[PBE] hexagonal yttrium orthoaluminate (P6_3/mmc): energy of formation = -3.23 eV/atom; vs experiment: YAlO3 (perovskite, Pnma): formation enthalpy -1813.4 kJ/mol, or -3.7589 eV/atom (298 K)
[rVV10] OsGe2 (osmium digermanide) (C2/m): energy of formation = 0.00 eV/atom
[PBEsol] cubic sodium chlorate: energy of formation = -0.76 eV/atom; vs experiment: formation enthalpy -365.8 kJ/mol (cubic)
[HSE06] CdSiP2 (cadmium silicon phosphide) (I-42d): energy of formation = -0.27 eV/atom; vs experiment: formation enthalpy -108.8 kJ/mol
[HSE06, corrected for spin-orbit coupling] Ba2ZnWO6 (barium zinc tungstate) (Fm-3m): energy of formation = -2.50 eV/atom
[RPBE] δ-yttrium(III) sulfide (P2_1/m): energy of formation = -2.04 eV/atom; vs experiment: formation enthalpy -1180 kJ/mol (298 K)
[OFR2] stannite-type copper cobalt tin sulfide: energy of formation = -0.39 eV/atom
[r2SCAN+rVV10] NbPt3 (P21/m): energy of formation = -0.73 eV/atom
[LDA] Cs2HgCl4 (cesium tetrachloromercurate) (Pnma): energy of formation = -1.61 eV/atom
[vdW-DF2] Th2Se5 (Pbcn): energy of formation = -1.56 eV/atom
[r2SCAN+rVV10] Fe3Al (Fm-3m): energy of formation = -0.14 eV/atom; vs experiment: formation enthalpy -78 kJ/mol (assessed experimental data)
[PBE] VCo3 (P6_3/mmc): energy of formation = -0.18 eV/atom
[revPBE+D3] NZP-type RbTi2(PO4)3: energy of formation = -2.45 eV/atom
[rev-vdW-DF2] luberoite (Pt5Se4): energy of formation = -0.29 eV/atom; vs experiment: formation enthalpy -265.4 kJ/mol (298 K)
[r2SCAN+D4] fluorite-type lutetium dihydride (Fm-3m): energy of formation = -0.82 eV/atom; vs experiment: formation enthalpy -208 kJ/mol, or -0.719 eV/atom
[BEEF-vdW] α-beryllium sulfate: energy of formation = -1.79 eV/atom; vs experiment: formation enthalpy -288.05 kcal/mol (α, 298 K)